compound & symmetry & case & experiment & functional & result \\
\hline
BaWF6 & R-3m & on the lattice of BaPbF6 & - & r²SCAN & average nearest-neighbour interatomic distance 2.050 angstrom; ⟨d$_{NN}$⟩ (W site, 6-fold coordination) 1.956 angstrom \\
vacancy-ordered double perovskite Cs2TeCl6 & Fm-3m & - & optical gap = 3.15 eV (powder, 300 K, UV-vis absorption) & DD-r²SCANH & calculated band gap 4.52 eV \\